Calculated properties

crystal & space group & system & functional & remark & result & measured \\
\hline
rhombohedral LuCsO2 & R-3m & - & DD-r2SCANH with spin-orbit coupling & - & computed band gap 4.83 eV & - \\
cubic AlGaPt & F-43m & - & PBEsol & - & volume per atom 17.1 Å³/atom & - \\
orthorhombic CoMn3CsP3 & Pmm2 & - & r2SCAN & the magnetic order is undecided & maximum local magnetic moment 3.58 μB; μ_0M_s 0.00 T; absolute spin polarisation at the Fermi level 0.0 % & - \\
Ir5Sn7 & I4mm & - & r2SCAN & - & total magnetic moment per atom 0.00 Bohr magnetons per atom & - \\
monoclinic lithium indium molybdate (LiInMo2O8) & C2/c & - & r2SCANh & - & ΔH_f -2.11 eV/atom & - \\
hexagonal InTi2B2 & P-6m2 & - & r2SCAN & - & ΔH_f -0.80 eV/atom & - \\
chalcopyrite cadmium silicon arsenide & - & gap: HSE06, wavelength: 589, thickness: 500 & r2SCAN+rVV10 with independent particles and HSE06's gap, at long wavelengths & - & static refractive index in the independent-particle approximation 3.27; IPA birefringence Δn(0) in the static limit 0.025 & - \\
monoclinic IrNaRbO4 & C2/c & - & r2SCAN+rVV10 & - & total magnetic moment per atom 0.00 Bohr magnetons per atom & - \\
triclinic Co2F7 & P1 & - & r2SCANh & - & maximum local magnetic moment 2.95 μB; μ_0M_s 0.00 T; energetic preference for ferromagnetism over the lowest-lying alternative ordering 0.0 meV per magnetic atom & - \\
tetragonal lithium metaborate (LiBO2) & P4_12_12 & - & G0W0 with the Bethe-Salpeter equation (from r2SCAN) & - & computed G0W0+BSE optical gap 10.11 eV; G0W0-BSE energy of the first direct exciton 10.11 eV; computed binding energy of the exciton associated with the optical gap 1.08 eV & LiBO2 (P21/c): optical gap 7.56 eV (vacuum-UV transmission cutoff) \\
cubic ZnNi2Sb & Fm-3m & - & r2SCAN & - & total magnetic moment per atom 0.00 Bohr magnetons per atom & - \\
monoclinic NiK2Br6 & P2_1/c & - & HSE06 & - & computed band gap 2.50 eV & - \\
tetragonal Cr2MoSi6 & I4/mmm & NM calculation & PBE & - & elastic shear modulus 173 GPa; E 402 GPa & - \\
orthorhombic CaLiSb & Pnma & - & r2SCANh & - & ΔH_f -1.15 eV/atom & - \\
tetragonal Be4Ni3Co & P4/mmm & - & r2SCAN & - & elastic shear modulus 140 GPa; E 341 GPa & - \\
monoclinic Os3FeNd2B4 & C2 & - & PBE & 4f moments left out & total magnetic moment per atom 0.03 Bohr magnetons per atom & - \\